We ran DFT (r2SCAN) on ψ-In<sub>2</sub>Au<sub>3</sub> (biaxial ε<sub>∥</sub> = +1.6%, (10-10) plane) and found that its lattice constant c is 5.830 Å, its density ρ is 12.79 g/cm³, its mean nearest-neighbour (NN) spacing is 2.783 Å, its minimum first-shell distance around Au is 2.758 Å, its largest Au–ligand distance in the first coordination shell is 3.025 Å and its strain perpendicular to the (10-10) plane is -2.678 %. Measurements on unstrained In2Au3 (P-3m1) find a = 4.537, c = 5.659 Å (X-ray diffraction). We ran HSE06+D3 on thiourea (CH<sub>4</sub>N<sub>2</sub>S) (Pnma, no. 62) (remark: doubtful: the cell may not be fully relaxed) and found that its lattice constant c is 5.477 Å. Measurements on CH4N2S (Pnma) find a = 7.657, b = 8.588, c = 5.485 Å (diffraction, on the paper's own axes). When C<sub>26</sub>H<sub>10</sub>N<sub>4</sub> (P-1, no. 2) is calculated with r2SCAN+D3(BJ), the lattice constant c is 11.86 Å, the density ρ is 1.450 g/cm³, the mean nearest-neighbour (NN) spacing is 1.192 Å, the minimum first-shell distance around C is 1.081 Å and the largest C–ligand distance in the first coordination shell is 1.444 Å. When MoWSn<sub>2</sub>S<sub>8</sub> (P3m1, no. 156) (-1% uniaxial deformation along [1-100]) is calculated with rev-vdW-DF2 (remark: doubtful: the cells may differ in a second way, such as a distortion that only some of them made, so their differences needn't come from the stated change), the lattice constant c is 24.38 Å, the density ρ is 5.354 g/cm³, the mean nearest-neighbour (NN) spacing is 2.465 Å and the average Poisson strain is 0.361 %. When SnNb<sub>2</sub>Ba<sub>3</sub>O<sub>9</sub> (P-3m1, no. 164) (biaxial ε<sub>∥</sub> = +1%, (10-10) plane) is calculated with DFT (r2SCAN), the lattice constant c is 7.194 Å, the density ρ is 6.742 g/cm³, the mean nearest-neighbour (NN) spacing is 2.226 Å, the minimum first-shell distance around Sn is 2.070 Å, the largest Sn–ligand distance in the first coordination shell is 2.085 Å and the strain perpendicular to the (10-10) plane is -0.764 %. We ran DFT (r2SCAN) on AgMoCl<sub>6</sub> (R-3, no. 148) (+2% uniaxial deformation along [1-100]) and found that its lattice constant c is 17.09 Å, its density ρ is 3.595 g/cm³, its mean nearest-neighbour (NN) spacing is 2.381 Å, its minimum first-shell distance around Cl is 2.329 Å, its largest Cl–ligand distance in the first coordination shell is 2.353 Å and its average Poisson strain is -0.470 %. We ran DFT-PBEsol on BaNiO3 (P63mc) (-1% biaxial strain in the (10-10) plane) and found that its lattice constant c is 4.743 Å, its density ρ is 6.354 g/cm³, its mean nearest-neighbour (NN) spacing is 2.048 Å, its minimum first-shell distance around Ba is 2.770 Å, its largest Ba–ligand distance in the first coordination shell is 3.453 Å and its strain perpendicular to the (10-10) plane is 0.553 %. Experimentally, unstrained BaNiO3 (BaNiO3 type, hexagonal, P63mc) has c = 4.832 Å. We ran DFT (r2SCAN) on Pd8CuAuIn6 (I4/mmm) (-0.5% uniaxial strain along [100]) and found that its lattice constant c is 25.28 Å, its density ρ is 11.11 g/cm³, its mean nearest-neighbour (NN) spacing is 2.782 Å, its minimum first-shell distance around Au is 2.751 Å, its largest Au–ligand distance in the first coordination shell is 3.263 Å and its average Poisson strain is 0.197 %. When CrCdF<sub>6</sub> (R-3, no. 148) is calculated with DFT (r2SCAN), the lattice constant c is 14.08 Å, the density ρ is 4.341 g/cm³ and the mean nearest-neighbour (NN) spacing is 1.876 Å. Experimentally, it has a = 5.14, c = 14.075 Å. When Ge<sub>2</sub>Nb<sub>2</sub>O<sub>7</sub> (C2/m, no. 12) is calculated with hybrid DFT (HSE06) (remark: doubtful: two programs disagree under PBEsol), the lattice constant c is 6.134 Å. We ran DFT (r2SCAN) on Al<sub>8</sub>PtCoMo<sub>2</sub> (R3, no. 146) (biaxial ε<sub>∥</sub> = -3%, (10-10) plane) and found that its lattice constant c is 24.72 Å, its density ρ is 6.491 g/cm³, its mean nearest-neighbour (NN) spacing is 2.543 Å, its minimum first-shell distance around Al is 2.456 Å, its largest Al–ligand distance in the first coordination shell is 3.010 Å and its strain perpendicular to the (10-10) plane is 2.676 %. When IrLiSe2 (No. 164) (at 4 GPa) is calculated with DFT-PBEsol (remark: doubtful), the lattice constant c is 5.401 Å. We ran HSE06+D3 on O1-NiO2 (P-3m1) (+1.5% uniaxial strain along [0001]) (remark: doubtful: two programs disagree under rVV10) and found that its lattice constant c is 4.658 Å. When Ba<sub>2</sub>Cl<sub>3</sub>Br (P-3m1, no. 164) is calculated with hybrid DFT (HSE06) (remark: doubtful: two programs disagree under PBEsol), the lattice constant c is 7.629 Å. When W<sub>7</sub>Ta (P4/mmm, no. 123) (biaxial ε<sub>∥</sub> = +1%, (100) plane) is calculated with DFT (r2SCAN), the lattice constant c is 6.438 Å, the density ρ is 18.62 g/cm³, the mean nearest-neighbour (NN) spacing is 2.749 Å, the minimum first-shell distance around Ta is 2.764 Å, the largest Ta–ligand distance in the first coordination shell is 2.796 Å and the strain perpendicular to the (100) plane is -0.807 %. When K<sub>2</sub>TeBrCl<sub>5</sub> (I4mm, no. 107) (-2.4% uniaxial deformation along [100]) is calculated with DFT (r2SCAN), the lattice constant c is 10.52 Å, the density ρ is 2.854 g/cm³, the mean nearest-neighbour (NN) spacing is 2.781 Å, the minimum first-shell distance around Br is 2.696 Å, the largest Br–ligand distance in the first coordination shell is 2.696 Å and the average Poisson strain is 0.682 %. We ran hybrid DFT (HSE06) on Al<sub>2</sub>PSb (I-42d, no. 122) (-1.6% uniaxial deformation along [100]) and found that its lattice constant c is 11.61 Å, its density ρ is 3.529 g/cm³, its mean nearest-neighbour (NN) spacing is 2.451 Å, its minimum first-shell distance around P is 2.387 Å, its largest P–ligand distance in the first coordination shell is 2.390 Å and its average Poisson strain is 0.530 %. We ran DFT (r2SCAN) on B<sub>5</sub>P<sub>2</sub>Bi<sub>2</sub>Sb (R3m, no. 160) (biaxial ε<sub>∥</sub> = -2.4%, (11-20) plane) and found that its lattice constant c is 43.07 Å, its density ρ is 6.905 g/cm³, its mean nearest-neighbour (NN) spacing is 2.058 Å, its minimum first-shell distance around Bi is 2.232 Å, its largest Bi–ligand distance in the first coordination shell is 2.335 Å and its strain perpendicular to the (11-20) plane is 1.044 %. When AgCuHgGeTe4 (I-4) (+0.8% uniaxial strain along [110]) is calculated with DFT (r2SCAN), the lattice constant c is 12.09 Å, the density ρ is 6.510 g/cm³, the mean nearest-neighbour (NN) spacing is 2.636 Å, the minimum first-shell distance around Cu is 2.561 Å, the largest Cu–ligand distance in the first coordination shell is 2.562 Å and the average Poisson strain is -0.283 %. When SnGa<sub>3</sub>Co<sub>4</sub> (P4/mmm, no. 123) (-0.75% uniaxial deformation along [100]) is calculated with DFT (r2SCAN), the lattice constant c is 12.14 Å, the density ρ is 9.489 g/cm³, the mean nearest-neighbour (NN) spacing is 2.495 Å, the minimum first-shell distance around Sn is 2.689 Å, the largest Sn–ligand distance in the first coordination shell is 3.205 Å and the average Poisson strain is 0.231 %. When Hf5Sb4 (I4/m) is calculated with DFT (r2SCAN) (remark: doubtful), the lattice constant c is 3.803 Å. We ran rev-vdW-DF2 on NaGaSSe (P3m1) (remark: doubtful) and found that its lattice constant c is 8.613 Å. When Ir<sub>4</sub>FeSi<sub>2</sub> (R-3m, no. 166) is calculated with DFT-PBEsol (remark: doubtful), the lattice constant c is 20.19 Å. When CoNi5Cu4 (P4/mmm) (-0.8% uniaxial strain along [100]) is calculated with DFT-PBEsol, the lattice constant c is 17.67 Å, the density ρ is 9.429 g/cm³, the mean nearest-neighbour (NN) spacing is 2.442 Å, the minimum first-shell distance around Ni is 2.424 Å, the largest Ni–ligand distance in the first coordination shell is 2.510 Å and the average Poisson strain is 0.255 %.